We ran PBEsol on CsNbO3 (cesium niobium oxide) (R3m) and found that its total (electronic + ionic) dielectric constant is 13.3. We ran r2SCAN on MgCd3S2Te2 (Fmm2) and found that its total (electronic + ionic) dielectric constant is 9.4. We ran r2SCAN on Zn2AsI (I-42d) and found that its total (electronic + ionic) dielectric constant is 12.7. We ran PBEsol+U on BaNiF6 (barium nickel fluoride) (R-3) and found that its total (electronic + ionic) dielectric constant is 11.0. When Zn7Se4S2Te (Cm) is calculated with PBEsol (remark: doubtful), the total (electronic + ionic) dielectric constant is 10.3. When Pd2P4S5O7 (P1) is calculated with PBEsol, the total (electronic + ionic) dielectric constant is 7.7. When AgBSe2 (I-42d) is calculated with r2SCAN, the total (electronic + ionic) dielectric constant is 10.3. When delafossite CuAlO2 (R-3m) (biaxial ε∥ = +1%, (10-10) plane) is calculated with LDA, the total (electronic + ionic) dielectric constant is 9.6. In the lab, unstrained CuAlO2 (R-3m) shows a static permittivity of 5.5 (single crystal, along c, polarized infrared reflectance). When BeHF (I2_12_12_1) is calculated with PBEsol, the total (electronic + ionic) dielectric constant is 3.6. We ran r2SCAN on Zn4S2SeTe (Pm) (-0.8% uniaxial strain along [100]) and found that its total (electronic + ionic) dielectric constant is 9.4. When LiIn3P2Se2 (P-4m2) is calculated with PBEsol (remark: doubtful), the total (electronic + ionic) dielectric constant is 11.5. When Mg2Te3O (P2_1) is calculated with r2SCAN, the total (electronic + ionic) dielectric constant is 15.9.